Calculated properties

| Formula | Symmetry | System | measured | Method | Remark | Result |
|---|---|---|---|---|---|---|
| VPtSi(110) surface | No. 216 | d_slab = 10.2 Å | - | LDA | - | work function 4.88 eV |
| NaIn2(10-11) surface | No. 191 | d_slab = 8.3 Å | - | r2SCAN | - | work function 3.33 eV |
| 4H-tin disulfide | No. 186 | nanosheet, thickness 1 layer | - | PBE+D3(BJ) | - | cleavage energy 0.31 J/m² |
| LiZnPTeSe3 | No. 1 | - | - | r2SCAN | doubtful: it includes the strain energy of another functional's geometry | energy of formation -0.54 eV per atom |
| WRuO4 | P-421m | (001) surface, 17.0 Å film | - | PBE | - | ionization potential 5.17 eV |
| cobalt(111) surface | No. 225 | d_slab = 8.0 Å | Co (fcc, Fm-3m): work function = 5 eV | PW91 | - | work function 5.09 eV |
| lithium hexafluorohafnate | No. 162 | - | volume = 11.06 Å³/atom (293 K, diffraction) | PBE | - | volume 11.5 Å³ per atom |
| ordered Ge0.5Si0.5O2 | No. 113 | Ga_{Ge} defect, 1-in-4 replacement | - | PET-MAD-S 1.6 (machine-learned potential) | - | substitution energy 1.36 eV |